First-principles data

formula  symmetry  system  functional  remark  volume [Å³/atom]  experiment
In₅N₃As₂  I4/mmm  pressure: 9 GPa  DFT (PBEsol)  -  16.0  -
HfNi₆Ge₆  P6/mmm  biaxially strained by -1.5% in the (0001) plane  r2SCAN meta-GGA  -  12.9  -
ZrGe  F-43m  -  PET-OMAD-S (machine-learned potential)  -  27.5  -
VTi₂Si₃C₆  P3m1  pressure: 8 GPa  r2SCAN meta-GGA  -  11.0  -
LaP₂  Fm3̄m  -  DFT (PBEsol)  -  25.1  LaP2 (Cc): volume = 22.77 Å³/atom (diffraction)
Pd2B  Pnnm  -2.4% uniaxial strain along [010]  PET-OMat-S (machine-learned potential)  -  12.9  unstrained Pd2B (Pnnm): volume = 12.47 Å³/atom (diffraction)
Ti2Sb2TeSe  Imm2  at 0.5 GPa  r2SCAN meta-GGA  -  22.2  -
Sr₂OTe  P4/nmm  pressure: 4 GPa  DFT (PBEsol)  -  24.6  -
TaRuCoAl  Pmmm  -  DFT (PBEsol)  -  13.6  -
Sr₂ZrO₂Te₂  I4/mmm  -  DFT-LDA  -  21.4  -
NbCu₄  R3̄m  -  r2SCAN meta-GGA  -  13.1  -
K2ZnSnSe4  I-42m  -  DFT-LDA  -  24.9  -
ordered AlCl₀.₅Br₂.₅  Pm  -  HSE06+D3  -  37.4  -
Sc₂NiGa₂  Amm2  -  DFT (PBEsol)  -  16.7  -
Pt₅CdSi  P4/mmm  -  r2SCAN+SOC  -  15.8  -
Cs2AuCuTe2  C2/m  -  DFT-LDA  -  35.5  -
ordered CdSnS₀.₅Te₁.₅  P4mm  -  LAK  -  32.0  -
BaSiP2O8  C2/m  -2.4% biaxial strain in the (001) plane  MACE-MPA-0 (machine-learned potential)  -  12.6  -
Ta₆Al₇  R3̄m  -  r2SCAN meta-GGA  -  16.1  -
KAgO2  Pmmm  -1% biaxial strain in the (001) plane  r2SCAN meta-GGA  -  15.4  -
β-Zn₂V₂O₇  -  biaxially strained by -1.5% in the (001) plane  DFT (PBEsol)  doubtful: it relaxed to a cell whose proportions differ from the given one's by over 8%  11.9  unstrained Zn2V2O7 (C2/m): volume = 12.71 Å³/atom (diffraction)
Sb₃Se₄  R3̄m  uniaxial strain ε = -2.4% along [112̄0]  vdW-DF  -  30.6  -
SiC₂N₄  Pn3̄m  biaxially strained by +2% in the (001) plane  PBEsol+D3(BJ)  -  21.0  -
SiO2  I41/amd  -  r2SCAN meta-GGA  -  19.9  SiO2 (P3221): volume = 12.58 Å³/atom (298 K, diffraction)
TaPdHg₂  P4/mmm  -  AM05  -  17.8  -
NbCu₂CoAl₂  Pmma  uniaxial strain ε = -2% along [010]  r2SCAN meta-GGA  -  13.0  -
NaPdSb  P63/mmc  -  r2SCAN meta-GGA  -  19.8  -
In₂GeF₄  I4/mmm  -  rev-vdW-DF2  -  17.5  -
CaAl₂Te₄  I422  biaxially strained by +1% in the (110) plane  r2SCAN meta-GGA  -  32.6  -
Ba₂SrTlO  P4/mmm  -  DFT (PBEsol)  -  30.2  -
Au₃Cu₂  P3̄m1  -  PBEsol+D3(BJ)  -  15.4  -
Fe5Co6In  Immm  -  DFT (PBEsol)  -  11.6  -